We ran PET-OMat-S (machine-learned potential) on WC-type molybdenum monophosphide (ε_biax = +4.5% in the (10-10) plane) and found that its average volume per atom is 15.3 Å3/atom. Experimentally, unstrained MoP (P-6m2) has a volume of 14.35 Å³/atom (diffraction). We ran PET-OMAD-S (machine-learned potential) on zinc-blende beryllium monosulfide (F-43m) (under 6 GPa) and found that its isotropic average of the lattice thermal conductivity tensor at 300 K is 278.9 W m-1 K-1 and its isotropic average of the lattice thermal conductivity tensor at 300 K in the absence of isotopic disorder is 323.6 W m-1 K-1. When α-GeTe (R3m) is calculated with r2SCAN, the unit-cell parameter a is 4.187 angstrom, the lattice constant c is 11.01 angstrom, the density is 5.965 g/cm3, the nearest-neighbor distance averaged over all atoms is 2.816 angstrom, the minimum first-shell distance around Ge is 2.816 angstrom and the maximum first-shell Ge–neighbour separation r_max is 3.287 angstrom. Measurements on GeTe (R3m) find a = 4.156, c = 10.663 Å (rhombohedral, hexagonal axes) and a density of 6.2 g/cm³ (rhombohedral, low-temperature, experimental density). When WMoCuAl5 (P4/mmm) is calculated with PBEsol, the elastic tensor component C33 is 318.3 GPa, the elastic tensor component C44 is 111.4 GPa, the Poisson's ratio (Voigt–Reuss–Hill average) is 0.221, the polycrystalline longitudinal sound velocity is 6.658 km/s, the transverse acoustic velocity v_T in polycrystalline form is 3.983 km/s and the elastic Debye temperature θ_D is 539.4 K. When tetragonal MgZn2Se3 (I-4m2) is calculated with PBEsol, the average volume per atom is 23.6 Å3/atom. We ran PBEsol on bcc molybdenum (ε_biax = -0.8% in the (001) plane) and found that its basal-plane ρλ is 5.786 10⁻¹⁶ Ω m², its product of resistivity and electron mean free path along the c direction is 5.786 10⁻¹⁶ Ω m², its strain-induced change in total energy is 3.678 meV atom⁻¹ and its mean in-plane stress σ_∥ (positive = tensile) is -4.774 GPa. We ran PET-OMAD-S (machine-learned potential) on Ga2NP (P-4m2) and found that its elastic tensor component C44 is 79.04 GPa, its Poisson's ratio (Voigt–Reuss–Hill average) is 0.261, its empirical Vickers hardness estimate is 9.803 GPa, its polycrystalline longitudinal sound velocity is 6.346 km/s, its transverse acoustic velocity v_T in polycrystalline form is 3.608 km/s and its elastic Debye temperature θ_D is 480.5 K. When antiperovskite Ni3CdN is calculated with PBE, the D(E) averaged from about 0.2 eV below to about 0.2 eV above E_F is 0.634 states/eV per atom. When tetragonal In (indium metal) (I4/mmm) (under uniaxial strain of +1% in the [100] direction) is calculated with r2SCAN (remark: doubtful), the strain-induced change in total energy is -0.400 meV atom⁻¹. When orthorhombic ZrCo2Si2 (Fmmm) is calculated with r2SCAN, the D(E) averaged from about 0.4 eV below to about 0.4 eV above E_F is 0.481 states/eV per atom. We ran MS2 on B2NP (P-4m2) and found that its calculated E_g (direct) is 0.784 eV. We ran PBE on Ta2B (P-3m1) and found that its D(E) averaged from about 0.2 eV below to about 0.2 eV above E_F is 0.746 states/eV per atom and its mean Fermi speed is 3.856 10⁵ m/s. When tetragonal MgZnO2 (P4/mmm) is calculated with HSE06 (remark: doubtful: it includes the strain energy of another functional's geometry), the excess enthalpy over a mechanical mixture of Fm-3m MgO and Fm-3m ZnO is -3.315 meV atom⁻¹. We ran r2SCAN on Y2C (R-3m) (-2% biaxial strain in the (0001) plane) and found that its average volume per atom is 22.4 Å3/atom. In the lab, unstrained Y2C (R-3m) shows a volume of 22.71 Å³/atom (diffraction). When matlockite-type SrFCl (P4/nmm) is calculated with PBEsol, the average volume per atom is 19.2 Å3/atom. When it is measured, the volume is 19.74 Å³/atom (diffraction). We ran PBE on Li3AgBr4 (Pm-3m) and found that its m_e* is 0.26 m_0. When rhombohedral CdCl2 (cadmium dichloride) (R-3m) (under 6 GPa) is calculated with PBE+D3(BJ) (remark: without LO-TO splitting), the highest-frequency Γ mode without LO–TO splitting is 271 cm-1. We ran PBEsol on epsilon-titanium(II) hydride (under 6 GPa) and found that its B_0 is 174 GPa. As measured, TiH2 (I4/mmm) has a bulk modulus of 146 GPa (powder, synchrotron X-ray diffraction in a diamond anvil cell to 34 GPa). We ran GLLB-SC on 3C-carborundum (under 3 GPa) and found that its hole conductivity effective mass (directional harmonic mean) is 0.512 m_0. In experiments on SiC (3C, F-43m) at ambient pressure, the hole mass is 0.45 m_e. When rhombohedral NbTaC2 (R-3m) (at the lattice parameters of ZrTaC2) is calculated with LDA, the D(E) averaged from about 0.2 eV below to about 0.2 eV above E_F is 0.361 states/eV per atom and the mean Fermi speed is 7.068 10⁵ m/s. We ran PBE on Pb (Fm-3m) and found that its average volume per atom is 32.7 Å3/atom. In the lab, it shows a volume of 30.32 Å³/atom (diffraction). When KNbS2 (P63/mmc) is calculated with HSE06@PBE, the calculated E_g (direct) is 1.733 eV. We ran PBEsol on cubic La4P3Te (Pm-3m) and found that its D(E) averaged from about 0.4 eV below to about 0.4 eV above E_F is 0.256 states/eV per atom, its G_H is 42.86 GPa, its Hill-averaged Young's modulus is 108.1 GPa, its max. Γ phonon freq. (computed cell) is 212.5 cm-1, its excess enthalpy over a mechanical mixture of Fm-3m LaTe and Fm-3m LaP is 28.21 meV atom⁻¹ and its Poisson's ratio (Voigt–Reuss–Hill average) is 0.261. We ran MACE-MPA-0 (machine-learned potential) on MoSi2-type Ti2Pd (I4/mmm) (-1.5% biaxial strain in the (001) plane) and found that its average volume per atom is 15.8 Å3/atom. In experiments on unstrained Ti2Pd (I4/mmm), the volume is 16.00 Å³/atom (diffraction).